With GGA-PBEsol, we obtain for InNaBr4 [No. 82] a volume per atom of 38 Å³/atom. In experiments on InNaBr4 (P212121), the volume is 32.80 Å³/atom (diffraction).

Calculations on CuPtW [No. 129] (biaxially strained by -1% in the (110) plane) with MACE-MPA-0 (machine-learned potential) yield a volume per atom of 15 Å³/atom.

With GGA-PBEsol, we obtain for Cu5W [No. 155] a volume per atom of 12 Å³/atom.

With SevenNet-l3i5 (machine-learned potential), we obtain for PtCdMgO4 [No. 74] a volume per atom of 13 Å³/atom.

Calculations on Y2SiSe [P4/mmm] with GGA-PBEsol yield a volume per atom of 23 Å³/atom.

Calculations on AuZr2Y [No. 99] with MS-PBEl yield a volume per atom of 24 Å³/atom.

With HSE12, we obtain for ordered WIn0.5Ga0.5O4 [No. 44] (under an applied pressure of 4.5 GPa) a volume per atom of 11 Å³/atom.

With MACE-MPA-0 (machine-learned potential), we obtain for niobium disilicide (NbSi2) [No. 63] (biaxially strained by +1.2% in the (001) plane) a volume per atom of 15 Å³/atom. When unstrained NbSi2 (P6222) is measured, the volume is 14.60 Å³/atom (diffraction).

Calculations on ordered In0.5Ga0.5P0.25As0.75 [No. 160] (biaxially strained by +2% in the (10-10) plane) with PET-OMAD-S (machine-learned potential) yield a volume per atom of 25 Å³/atom.

With SevenNet-0 (machine-learned potential), we obtain for InMn [No. 221] (remark: not the ground state) a volume per atom of 18 Å³/atom.

With r²SCAN, we obtain for Ti2NbCN2 [Imm2] a volume per atom of 10 Å³/atom.

With r²SCAN, we obtain for Ru2SrP2 [No. 69] a volume per atom of 18 Å³/atom.